DFT results

We ran r²SCAN on Ca3Ag3PSb2 (P-62m) and found that its average volume per atom is 23.4 Å3/atom.
When PbCd2Sn2Te5 (Cm, #8) is calculated with PET-OMat-S (machine-learned potential), the average volume per atom is 31.8 Å3/atom.
When Cu2Ga2SeTe3 (Cm) is calculated with r²SCAN, the average volume per atom is 26.0 Å3/atom.
We ran r2SCAN+rVV10 on KMnF4 (P21/c, #14) and found that its average volume per atom is 13.8 Å3/atom. Measurements on KMnF4 (P21/c) find a volume of 14.23 Å³/atom (diffraction).
We ran DFT-LDA on Na2LiRhH6 (Fm-3m, #225) and found that its average volume per atom is 8.9 Å3/atom.
We ran r²SCAN on SnPb3 (I-42d, #122) and found that its average volume per atom is 31.2 Å3/atom.
When NaLiO2 (Cm, #8) is calculated with GGA-PBEsol, the average volume per atom is 10.3 Å3/atom.
When Sc3MnNi2 (P4/mmm, #123) is calculated with GGA-PBEsol, the average volume per atom is 15.4 Å3/atom.
We ran GGA-PBEsol on Nb2Co2In (P4/mbm, #127) and found that its average volume per atom is 14.9 Å3/atom.
We ran EAM (force field) on Ti2CoCu2 (I4/mmm, #139) and found that its average volume per atom is 14.0 Å3/atom.
When HfNi7As2 (I4/mmm, #139) is calculated with r²SCAN, the average volume per atom is 13.0 Å3/atom.
We ran GGA-PBEsol on SrZnO2 (P3121, #152) and found that its average volume per atom is 15.0 Å3/atom. In the lab, SrZnO2 (Pnma) shows a volume of 13.90 Å³/atom (diffraction).
We ran r2SCAN+D4 on Zn5SSe2Te2 (I-4m2) and found that its average volume per atom is 24.0 Å3/atom.
When TiPtGe2 (Pmc21, #26) is calculated with GGA-PBEsol, the average volume per atom is 16.3 Å3/atom.
We ran rVV10 on Hf3Ta2S2Se8 (Cm, #8) and found that its average volume per atom is 23.9 Å3/atom.
When Sr4O2TeSe (Amm2, #38) is calculated with HSE, the average volume per atom is 27.1 Å3/atom.